Calculated properties

1. cubic ZnLiAs (F4̄3m), on the lattice of LiZnP: LDA calculated smallest direct gap 1.332 eV; vs measured: unstrained ZnLiAs (F-43m): band gap 1.51 eV (300 K, optical absorption edge)
2. rhombohedral Y₂C (R3̄m), at 4.5 GPa: PBEsol volume 20.9 Å³ per atom; vs measured: Y2C (R-3m) at ambient pressure: volume 22.71 Å³/atom (diffraction)
3. cubic Hg₃Zr (Pm3̄m): PBEsol (remark: without LO-TO splitting) highest zone-center phonon 136 cm⁻¹
4. GaAs, -2% biaxial strain in the (001) plane: r²SCAN+D3(BJ) calculated smallest direct gap 1.175 eV; vs measured: unstrained GaAs (cubic, F-43m): band gap 1.42 eV (direct)